{"compound": "NaCl-type AlAs", "system": "neutral antisite As on the Al sublattice, 54-atom cell, Al-rich", "method": "r2SCAN", "remark": "doubtful", "defect formation energy [eV]": 1.72}
{"compound": "ZrSSe", "space_group": "C2/m, No. 12", "system": "freestanding sheet, 2 layers", "method": "HSE06@PBE", "ionization energy [eV]": 6.39}
{"compound": "W₂GeSi₃", "space_group": "P4mm, No. 99", "system": "(110) facet, 6.9 Å film", "method": "r2SCAN", "remark": "doubtful: it includes the strain energy of another functional's geometry", "surface energy [J/m2]": 2.24}
{"compound": "nitratine (NaNO₃)", "space_group": "R3̄c, No. 167", "system": "Na-site Zn, 1 in 8", "method": "PBE+D3", "remark": "doubtful: it includes the strain energy of another functional's geometry", "substitution energy [eV]": 2.98}
{"compound": "Al₅P₄As", "space_group": "R3m, No. 160", "system": "P-site Ge (site 1 of 4), 1 in 12", "method": "LDA", "remark": "doubtful", "substitution energy [eV]": 2.31}
{"compound": "ScAg₂Al", "space_group": "Fm3̄m, No. 225", "method": "PBE", "remark": "doubtful: it includes the strain energy of another functional's geometry", "energy of formation [eV/atom]": -0.34}
{"compound": "Ga₅As₄Sb", "space_group": "R3m, No. 160", "system": "(112̄0) facet, 6.2 Å film", "method": "AM05", "electron affinity [eV]": 4.48}
{"compound": "TiPdSi2", "space_group": "Pmn21", "system": "(100) surface, 3.9 Å film", "method": "WC", "calculated band gap [eV]": 0.00}
{"compound": "ZrTi3O8", "space_group": "Cm", "method": "PBEsol", "mean distance from O to its 3 nearest neighbours [Å]": 1.988}
{"compound": "chalcopyrite CuGaS2", "space_group": "I-42d", "method": "PET-OMat-S (machine-learned potential)", "volume [Å³/atom]": 19.1, "expt.": "volume = 18.72 Å³/atom (diffraction)"}
{"compound": "wurtzite GaN", "system": "(101̄0) facet, 5.6 Å film", "method": "LDA", "ionization energy [eV]": 6.08, "expt.": "GaN (P63mc): ionisation energy = 7.5 eV (p-type; sum of electron affinity and band gap)"}
{"compound": "Ti₄GeSi₇", "space_group": "C2, No. 5", "system": "neutral antisite Ge on the Si sublattice (site 4 of 5), 24-atom cell", "method": "PBEsol", "density of states within about 0.4 eV of the Fermi level [states/eV per atom]": 0.367}
{"compound": "CsPbBrCl₂", "space_group": "Pmn2₁, No. 31", "method": "r2SCAN0", "calculated band gap [eV]": 4.96, "expt.": "CsPbBrCl2 (alloy, Pnma): band gap = 2.88 eV"}
{"compound": "clinopyroxene MgGeO3", "space_group": "C2/c", "method": "r2SCAN", "calculated smallest direct gap [eV]": 3.152, "expt.": "MgGeO3 (Pbca): optical gap = 5.68 eV (polycrystal, 295 K, diffuse reflectance)"}
{"compound": "γ-TiCu", "space_group": "P4/nmm", "system": "(001) surface, 17.5 Å film", "method": "PET-OMAD-S (machine-learned potential)", "surface energy [J/m2]": 2.58}
{"compound": "TaP", "space_group": "I4₁md, No. 109", "system": "(110) facet, 4.7 Å film", "method": "PET-MAD-S 1.6+D3(BJ) (machine-learned potential)", "surface energy [J/m2]": 2.56}
{"compound": "BiSbSe2Te", "system": "neutral Te vacancy (next to 4 Bi and 2 Sb) in a sheet, 20-atom cell, from the pure elements", "method": "PBEsol", "defect formation energy [eV]": 1.73}
{"compound": "InGaPAs", "space_group": "P3m1", "system": "(11-20) surface, 8.3 Å film", "method": "PBE", "ionization energy [eV]": 5.26}
{"compound": "delafossite CuInO₂", "space_group": "R3̄m, No. 166", "system": "(112̄0) facet, 6.7 Å film", "method": "PBE", "surface energy [J/m2]": 0.79}
{"compound": "ZrTiCu₂", "space_group": "Cm, No. 8", "system": "Cu-site Li (site 1 of 3), 1 in 12", "method": "PET-OMat-S (machine-learned potential)", "remark": "doubtful: it relaxed to a cell whose proportions differ from the given one's by over 8%", "substitution energy [eV]": 0.86}
{"compound": "Cs₃As₂I₉", "space_group": "P3̄m1, No. 164", "method": "r2SCAN", "volume [Å³/atom]": 43.7}
{"compound": "GeSb₂Se₄", "space_group": "R3m, No. 160", "system": "freestanding sheet, 1 layer", "method": "rev-vdW-DF2", "remark": "doubtful", "electron affinity [eV]": 4.97}
{"compound": "Sc₂Y₃AlN₆", "space_group": "P2/m, No. 10", "system": "neutral missing Y atom (site 1 of 2), 24-atom cell, from the pure elements", "method": "PBEsol", "remark": "doubtful: it includes the strain energy of another functional's geometry", "defect formation energy [eV]": 8.96}
{"compound": "SnPtS₂Se₂", "space_group": "P3m1, No. 156", "system": "Sn-site Al, 1 in 4", "method": "r2SCAN+D3(BJ)", "substitution energy [eV]": -0.91}
{"compound": "Ag", "space_group": "R3̄m, No. 166", "system": "(0001) facet, 7.3 Å film", "method": "EAM (force field)", "surface energy [J/m2]": 0.90, "expt.": "Ag (Fm-3m): mean surface energy = 1.13 J/m²"}
{"compound": "Si₂N₂O", "space_group": "Cmc2₁, No. 36", "system": "O-site F, 1 in 6", "method": "LDA", "net spin moment of the cell [μB]": 0.926, "largest spin moment on one atom [μB]": 0.123}
{"compound": "Li2AgSn", "space_group": "Fm-3m", "system": "neutral Sn-on-Ag antisite, 32-atom cell, from the pure elements", "method": "PET-OMat-S (machine-learned potential)", "defect formation energy [eV]": 0.08}
{"compound": "karelianite (V₂O₃)", "method": "PBEsol", "largest spin moment on one atom [μB]": 1.018, "expt.": "ordered moment = 1.2 μB (for V)"}
{"compound": "Fe₃Ru", "space_group": "Pm3̄m, No. 221", "method": "PBEsol", "remark": "doubtful", "energy of formation [eV/atom]": 0.11}
{"compound": "Zn2SnGeP4", "space_group": "I-4", "method": "HSE06@PBE", "calculated band gap [eV]": 1.83}
{"compound": "NiAl", "space_group": "R3̄m, No. 166", "system": "Ni-site Fe, under +1.6% of biaxial strain in the (0001) plane ({111} on the underlying cubic axes), 1 in 16", "method": "PBE", "lattice constant a [Å]": 2.775, "lattice constant c [Å]": 11.65, "mean distance from the doped site to its 12 nearest neighbours [Å]": 2.646, "change in volume per atom [%]": 0.196}
{"compound": "AlInGa₄P₄As₂", "space_group": "Cm, No. 8", "system": "(010) facet, 17.8 Å film", "method": "PET-MAD-S 1.6 (machine-learned potential)", "surface energy [J/m2]": 0.83}